DFT results

CuIn2WO4 (R3) was studied in r²SCAN, where its heat of formation equals -1.48 eV/atom.

K2Mg2Al2(OH)F11 (P212121) was studied in r²SCAN, where its rigidity modulus equals 36 GPa and its E-modulus equals 85 GPa.

Within r²SCAN, the erbium lutetium carbide Er2LuC2 (P3m1) (remark: 4f moments left out) is found to have a maximum local magnetic moment of 0.05 μ_B and a net magnetization of 0.00 T.

the platinum aluminum oxide Pt3AlO2 (P-3m1) was studied in r²SCAN, where its calculated band-gap energy equals 0.00 eV.

The (021) facet of niobium vanadium carbide NbV2C (Cmcm) was studied in r²SCAN, where its surface energy equals 2.81 J/m².

Within r²SCAN, the Gd-V compound GdV (P21/c) is found to have a calculated band-gap energy of 0.00 eV.

Within HSE06, the Cs-Pb-Bi compound CsPbBi (C2221) is found to have a calculated smallest direct band-gap energy Eg,dir of 1.30 eV and a calculated electronic band gap Eg with SOC included of 0.94 eV.

Within r²SCAN, Mn3CoH (P4/mmm) is found to have a volume per atom of 11.1 Å³ per atom.

Within r²SCAN, the barium indium tin nitride Ba2In2SnN4 (P21/m) is found to have a crystallographic density Dx of 5.70 g/cm³, an energy relative to competing phases of 74 meV atom⁻¹, a cohesive energy Ec of 3.90 eV/atom and a DOS at the Fermi level of 0.27 per eV per atom.

Ga2GeSb (P3m1) was studied in r2SCAN+rVV10, where its crystallographic density Dx equals 5.49 g/cm³, its energy relative to competing phases equals 64 meV atom⁻¹, its cohesive energy Ec equals 3.27 eV/atom and its DOS at the Fermi level equals 0.11 per eV per atom.

Within LAK, chalcopyrite ZnSiP2 (I-42d) is found to have a rigidity modulus of 62 GPa and an E-modulus of 153 GPa.

Within r2SCAN+U+rVV10, the manganese tin vanadium oxide MnSnVO6 (P42nm) is found to have a volume per atom of 10.3 Å³ per atom.

Within r2SCAN+U+rVV10, the chromium tungsten fluoride CrWF7 (P-1) is found to have a volume per atom of 12.9 Å³ per atom.

Within r²SCAN, the copper titanium sulfide CuTi2S4 (Pm) (remark: the magnetic order is undecided) is found to have a maximum local magnetic moment of 0.40 μ_B, a net magnetization of 0.09 T, an abs((N_↑ − N_↓)/(N_↑ + N_↓)) at EF of 84 % and a FM stabilisation energy against the most favourable competing order of -0.1 meV per magnetic atom.

Within r2SCAN+rVV10, the platinum iridium bromide PtIrBr7 (C2221) is found to have a heat of formation of -0.32 eV/atom.

Within r2SCAN+rVV10, YIF8 (P-1) is found to have a heat of formation of -2.83 eV/atom.

LiCd2GaTe4 (I-42m) was studied in HSE06, where its heat of formation equals -0.67 eV/atom.

Within r2SCAN+rVV10, α-V2O5 (Pmmn) is found to have a volume per atom of 12.3 Å³ per atom. Experimentally, it has a volume of 12.65 Å³/atom (diffraction).

the beryllium aluminum boride BeAlB (F-43m) was studied in r²SCAN, where its heat of formation equals -0.09 eV/atom.

Chevrel phase InMo6Se8 was studied in PBEsol+DMFT at 600 K with a fixed double counting, paramagnetic, where its paramagnetic DMFT band gap equals 0.0 eV, its ratio of the DMFT effective mass to the band mass equals 1.10, its Sommerfeld constant per formula unit calculated within DMFT equals 28.4 mJ/(mol K²), its largest instantaneous local magnetic moment along one axis from DMFT equals 1.73 μ_B and its maximum single-axis long-lived local moment of the paramagnetic phase from DMFT equals 0.10 μ_B. Experiment gives it a band gap of 0 eV (Mo6PbS8 type, a metal, no gap).

Within r2SCAN+rVV10, the (101) facet of Na-Cd-Bi compound NaCdBi (Pnma) is found to have a surface energy of 0.45 J/m².

Within r²SCAN, the gadolinium zinc oxide GdZn3O4 (P-3m1) (remark: the magnetic order is undecided) is found to have a total magnetic moment per atom of 0.00 μ_B/atom.

Within r²SCAN, Y8Si (P4/mmm) is found to have a volume per atom of 33.4 Å³ per atom.

Within r²SCAN, the barium tantalum vanadium oxide Ba4TaV3O12 (Immm) is found to have a K0 of 160 GPa.

the iron boride FeB2 (P21/m) was studied in r²SCAN (remark: the magnetic order is undecided), where its total magnetic moment per atom equals 0.00 μ_B/atom.

Within HSE06, CrTeI (Pmmn) is found to have a calculated band-gap energy of 0.00 eV.

the calcium copper oxide Ca2CuO3 (Immm) was studied in spin-polarised G0W0@HSE06 (with r2SCAN+U's spin-orbit coupling added), where its splitting between majority- and minority-spin CBMs (HSE06-based G0W0, SOC included) equals 0.00 eV, its G0W0(HSE06) quasiparticle gap including SOC equals 3.97 eV and its energy of the lowest unoccupied d state above the CBM (G0W0 on HSE06, with SOC) equals 0.30 eV.

Within r2SCAN+rVV10, NaLiC2O4·8H2O (P-1) is found to have a total magnetic moment per atom of 0.00 μ_B/atom.

Within r²SCAN, the zinc indium nitride Zn2InN (P1) is found to have a total magnetic moment per atom of 0.00 μ_B/atom.

Within r2SCAN+U, the magnesium manganese oxide MgMn7O12 (Pa-3) is found to have a total magnetic moment per atom of 1.35 μ_B/atom.

Ag3ZnO2 (P-3m1) was studied in r²SCAN (remark: the magnetic order is undecided), where its maximum local magnetic moment equals 0.09 μ_B, its net magnetization equals 0.03 T and its abs((N_↑ − N_↓)/(N_↑ + N_↓)) at EF equals 58 %.

Co2ClF3 (R-3m) was studied in r2SCAN+U+rVV10, where its calculated band-gap energy equals 3.70 eV.